Benchmark for plumboselite (Pb3O2(SeO3)) (Cmc21)

Density. Calculations give 8.08 g/cm³ with r2SCAN+rVV10 and 7.2 g/cm³ with PBE. Measurements give 7.98 g/cm³ (orthorhombic, single crystal, calculated from X-ray cell) and 8.007 g/cm³ (orthorhombic, single crystal, calculated from X-ray cell).

Volume. Calculations give 19.99 Å³/atom with PBE, 18.8 Å³/atom with rVV10 and 17.81 Å³/atom with r2SCAN+rVV10. Experiment gives 17.99 Å³/atom (296 K, diffraction) and 18.11 Å³/atom (diffraction).